{"compound": "CsAgBr2", "space_group": "P4/nmm", "method": "PET-MAD-S 1.6 (machine-learned potential)", "atomic volume [Å³ per atom]": 35.8, "expt.": "CsAgBr2 (Cmcm): volume = 33.86 Å³/atom (diffraction)"}
{"compound": "RbBrCl2", "space_group": "R-3m", "system": "Te_Br, on 1 of 12 sublattice sites", "method": "PBE0", "remark": "doubtful", "calculated maximum gap around the Fermi energy [eV]": 1.922}
{"compound": "BaPdAgSb2", "space_group": "P4/nmm", "system": "V_Ba⁰, calculated in a cell of 30 atoms", "method": "DFT (PBEsol)", "electronic density of states near the Fermi level (within about 0.4 eV) [states/eV per atom]": 0.410}
{"compound": "Li2CaAg2As2", "space_group": "R-3m", "method": "DFT (PBEsol)", "atomic volume [Å³ per atom]": 18.1}
{"compound": "Mg2CdZn2Se5 (11-20)", "space_group": "R3m", "system": "d_slab = 8.2 Å", "method": "HLE16", "electron affinity [eV]": 4.30}
{"compound": "Ga5Al3Sb8", "space_group": "Cmm2", "system": "Al_Sb⁰ (next to 2 Al and 2 Ga), calculated in a cell of 32 atoms", "method": "hybrid DFT (HSE06)", "calculated maximum gap around the Fermi energy [eV]": 0.618, "calculated gap between the highest occupied and lowest unoccupied levels [eV]": 0.000}
{"compound": "Ti6GaSi", "space_group": "P-6m2", "system": "Al substituting for Si, 1 in 6", "method": "DFT (PBEsol)", "electronic density of states near the Fermi level (within about 0.4 eV) [states/eV per atom]": 0.971}
{"compound": "CrCoPt2 (100)", "space_group": "I4/mmm", "system": "d_slab = 3.7 Å", "method": "optPBE-vdW", "remark": "not the ground state", "work function [eV]": 5.24}